crystal; space group; case; method; remark; result; measured
Mn3Co2PtGe6 (manganese cobalt platinum germanide); Cmmm, orthorhombic; -; AM05; -; "density of states within about 0.4 eV of the Fermi level 0.580 states/eV per atom; spin polarisation near the Fermi level 9.62 %; largest spin moment on one atom 2.076 μB"; -
tetragonal perovskite lead titanium oxide; -; uniaxially strained by +1.6% along [110]; GGA-PBEsol; -; mean transverse strain -0.978 %; -
Li2TiF6 (lithium hexafluorotitanate); P42/mnm, tetragonal; at the lattice parameters of Li2MnF6; GGA-PBE; -; "elastic constant C33 110.0 GPa; elastic constant C44 29.24 GPa; Poisson's ratio (Hill average) 0.278; longitudinal speed of sound in a polycrystal 5.763 km/s; transverse speed of sound in a polycrystal 3.198 km/s; elastic Debye temperature 480.4 K"; -
Li5In4; P-3m1; +2.4% uniaxial strain along [11-20]; revTPSS; -; theoretical band gap 0.00 eV; -
KPb2Br5; I4/mcm; -; r²SCAN; -; hole mass (harmonic mean over directions) 1.403 m_e; -
K6SbPTe8; Amm2, orthorhombic; -; HSE; -; theoretical smallest direct gap 1.051 eV; -
KClF4; I4/mcm; on the lattice of KBrF4; PBEsol+D3(BJ); -; theoretical smallest direct gap 3.514 eV; -
HfZr2TiO8 (hafnium zirconium titanium oxide); I-42m, tetragonal; -3% biaxial (110) strain at constant perpendicular cell length; r²SCAN; -; lowest optical phonon at the zone centre (negative if imaginary) 100.1 cm⁻¹; -
ordered Hg0.25Zn0.75S; Pm, monoclinic; +3% biaxial (010) strain at constant perpendicular cell length; GGA-PBEsol; -; lowest optical phonon at the zone centre (negative if imaginary) 37.04 cm⁻¹; -
calcite-type cadmium(II) carbonate; -; ε_biax = -3.6% in the (10-10) plane; PBEsol+D3(BJ)-ATM; without LO-TO splitting; highest zone-center phonon 1413 cm-1; unstrained CdCO3 (R-3c): highest zone-centre phonon = 1393 cm⁻¹ (powder, Raman at ambient conditions)
Al5BN6; P3m1, trigonal; P = 2.5 GPa; GGA-PBEsol; -; theoretical band gap 4.23 eV; -
Co3NiSi8; Cmmm; +3% uniaxial strain along [100]; PET-MAD-S 1.6 (machine-learned potential); -; volume 12.7 Å³/atom; -
GaAlSb2; P3m1; -; GGA-PBEsol; -; volume 29.0 Å³/atom; -
NaVSe2; R-3m; -; GGA-PBEsol; -; magnetic moment 0.50 μB/atom; -
intermetallic Rh3PtNi2Al6; P4mm, tetragonal; ε_biax = -2.25% in the (001) plane; AM05; -; theoretical band gap 0.00 eV; -
SeF4; P212121; -; LDA; doubtful; electron effective mass 2.78 m_e; -
Ta2TiVC4 (tantalum titanium vanadium carbide); P2/m, monoclinic; ε_biax = +3% in the (001) plane; MACE-MPA-0 (machine-learned potential); -; volume 10.8 Å³/atom; -
ordered In0.5Ga0.5Sb; P3m1, trigonal; uniaxially strained by -1% along [11-20]; GGA-PBEsol; without LO-TO splitting; highest zone-center phonon 206 cm-1; -
monoclinic lutetium(III) oxide; -; -; SevenNet-l3i5 (machine-learned potential); -; volume 12.9 Å³/atom; Lu2O3 (I213): volume = 13.94 Å³/atom (diffraction)
ordered In0.75Ga0.25Se; P3m1, trigonal; +2% biaxial (0001) strain at constant perpendicular cell length; HSE06@PBE; -; theoretical smallest direct gap 0.533 eV; -
K2TaNbO6; P4/mmm; -; GGA-PBE; doubtful: it includes the strain energy of another functional's geometry; formation energy -2.56 eV/atom; -
intermetallic Li2InPb; P63/mmc, hexagonal; -; GGA-PBEsol; -; "density 5.768 g/cm³; mean distance to the nearest neighbour 2.872 Å; lattice constant a 5.101 Å; lattice constant c 8.584 Å; mean distance from the In site to its 9 nearest neighbours 3.168 Å"; -
HfRhGe (hafnium rhodium germanide); P-62m, hexagonal; ε_biax = -3% in the (10-10) plane; r²SCAN; -; volume 15.8 Å³/atom; -
Hf4FeP (hafnium iron phosphide); P4/mcc, tetragonal; -; GGA-PBE; -; largest spin moment on one atom 0.000 μB; -
Sr2LaRuO6 (strontium lanthanum ruthenium oxide); R-3, rhombohedral; -; GGA-PBE; -; theoretical band gap 0.43 eV; -
PbMgSSe; Pmm2; -; GGA-PBE; -; "transverse speed of sound in a polycrystal 1.961 km/s; elastic Debye temperature 217.7 K"; -
Na2ZnSiO4; Pc; -1.2% biaxial strain in the (001) plane; HSE06@PBE; -; theoretical band gap 5.16 eV; -
titania (anatase); -; -; GFN1-xTB (tight binding); -; lowest optical phonon at the zone centre (negative if imaginary) -77.96 cm⁻¹; -
HfZrV2O8; C222; -; GGA-PBEsol; -; magnetic moment 0.17 μB/atom; -
HfZr2N3 (hafnium zirconium nitride); P-3m1, trigonal; -; vdW-DF-cx; -; density of states within about 0.2 eV of the Fermi level 0.292 states/eV per atom; -
ordered Mo0.75W0.25S2; Imm2, orthorhombic; ε_biax = +2% in the (010) plane; r²SCAN+rVV10; -; theoretical smallest direct gap 1.289 eV; -
Mn2AgAl; P4/mmm; spins alternating (001) planes; GGA-PBEsol; -; magnetic moment 0.00 μB/atom; -